1. ordered ZnTe0.25Se0.75 [P-43m, No. 215]: Stillinger-Weber (force field) transverse wave speed cT in a polycrystalline solid 2.479 km/s, elastic-constant Debye temperature TD 284.6 K
2. L12 Fe3Pt [Pm-3m, No. 221]: PBE lattice constant a 3.737 Å, D_calc 11.54 g cm⁻³, mean nearest-neighbor separation 2.642 Å, minimum nearest-neighbour distance 2.642 Å [expt.: a = 3.73 Å (L1_2, ordered, below 850 C)]
3. ordered Mg0.4Cd0.2Zn0.4O [Cm, No. 8], neutral O monovacancy (next to 4 Mg), simulation box of 30 atoms: PBE (remark: doubtful) total magnetization of the cell 0.141 Bohr magnetons, largest atomic spin magnetic moment 0.007 Bohr magnetons
4. Sn4P3 [R-3m, No. 166], (10-11) facet, 10.4-Å-thick slab: PBE+D3 work function 4.50 eV
5. M'-type YTaO4, (010) facet, 10.8-Å-thick slab: PBEsol mean nearest-neighbor separation 1.959 Å, film thickness measured between the outermost atomic centers 9.990 Å, minimum nearest-neighbour distance 1.845 Å
6. CsCl-type SiRu, neutral Si monovacancy, Ru-rich environment, 32 atoms per supercell: r2SCAN E_f -0.40 eV
7. HfTa4C5 [C2/m, No. 12], neutral H interstitial defect, 30-site supercell, all Δμ = 0 relative to the elemental phases: r2SCAN+D3(BJ) (remark: doubtful: it includes the strain energy of another functional's geometry) E_f 1.95 eV
8. rhombohedral Bi2Se3 [R-3m, No. 166], atomically thin sheet, 2-layer: PBEsol+D3(BJ) EA 5.08 eV
9. Cu [Fm-3m]: RPBE atomic volume 12.5 A^3/atom [expt.: volume 11.50 Å³/atom (diffraction)]
10. SrLaCuO4 [I4mm, No. 107], (100) facet, 9.5-Å-thick slab: vdW-DF-cx work function 3.93 eV
11. ordered Ba0.5Sr0.5Ga4 [C2/m, No. 12]: PBE mean density of states in a window of roughly ±0.4 eV centred on EF 0.278 states/eV per atom
12. MoCo [P4/mmm, No. 123], (101) facet, 12.8-Å-thick slab: AM05 (remark: doubtful: it includes the strain energy of another functional's geometry) surface energy per unit area 3.05 J/m^2